Task: estimate the DFT-r2SCAN result for DyRhBi [Pnma, no. 62].
Answer: E_f -0.81 eV/atom

Task: estimate the r2SCAN+rVV10 result for KTl4S2I [I4/mcm, no. 140].
Answer: net spin moment 0.00 Bohr magnetons per atom

Task: estimate the optB86b-vdW result for BN [P6_3mc, no. 186].
Answer: E_f -1.35 eV/atom
Experimentally, BN (phase not stated) has a formation enthalpy of -254.4 kJ/mol (298 K).

Task: estimate the DFT-r2SCAN result for Ba3La2Ge3 [P63/mcm].
Answer: net spin moment 0.00 Bohr magnetons per atom

Task: estimate the r2SCAN+rVV10 result for ZrCuSiAs-type LaZnAsO [P4/nmm].
Answer: D_calc 6.54 g/cc, energy above the convex hull of competing phases -135 meV/atom and cohesive energy per atom 5.06 eV/atom

Task: estimate the r2SCAN, from the Fermi surface result for L12 FePd3.
Answer: ⟨ħω_p⟩ 5.62 eV

Q: What does r2SCAN+rVV10 give for brannerite-type ZnV2O6?
A: The lowest optical phonon frequency at Γ is 78 cm⁻¹ and the top of the phonon spectrum at Γ with the LO–TO correction applied is 976 cm⁻¹.

Task: estimate the PBEsol, Reuss's bound at 300 K result for AgZn [Pnma, no. 62].
Answer: bulk modulus in the Reuss approximation at 300 K calculated with the PBEsol functional 102 GPa

Q: What does DFT-r2SCAN give for SrHgTi2O6 [R3]?
A: The net spin moment is 0.00 Bohr magnetons per atom.

Q: What does DFT-r2SCAN give for tetragonal zircon BiVO4 [I41/amd]?
A: The m_h* along the heaviest direction is 1.90 m_0, the splitting between the top two valence bands at the VBM is 0.89 eV, the smallest vertical gap to the next band up among states near the conduction band edge is 0.34 eV, the minimum splitting between the top two valence bands near the VBM is 0.68 eV, the abs(E_c↑ − E_c↓) is 0.00 eV and the splitting between the spin-up and spin-down valence band maxima is 0.00 eV.

Task: estimate the DFT-r2SCAN result for ScMgRhPt [P4_2/mmc, no. 131].
Answer: net spin moment 0.00 Bohr magnetons per atom

Q: What does DFT-r2SCAN give for Sm3Ga5TiO14 [P3, no. 143]?
A: The E_f is -2.83 eV/atom.

Task: estimate the DFT-HSE06 result for MgGe2As2S2 [R-3m].
Answer: calculated band-gap energy 1.68 eV

Task: estimate the the Bethe-Salpeter equation (on r2SCAN's bands) result for RbScF4 [P4/mmm, no. 123].
Answer: E_b^BSE (lowest singlet exciton) 2.753 eV, splitting between the lowest singlet and the lowest bright exciton 0.000 meV, total oscillator strength f_tot of the first bright exciton 0.19 per nm³, oscillator strength of the first bright exciton along its strongest polarization direction 0.3 per nm³ and energy of the lowest singlet exciton relative to the lowest triplet 186.0 meV

Q: What does DFT-PBEsol give for Ca2Pd3Sb [R-3m]?
A: The D_calc is 7.32 g/cc and the density of states at the Fermi level is 0.43 per eV per atom.

Task: estimate the r2SCAN+rVV10 result for CsVO3 [Pbcm, no. 57].
Answer: volume per atom 18.6 Å^3/atom
Experiment gives it a volume of 19.11 Å³/atom (diffraction).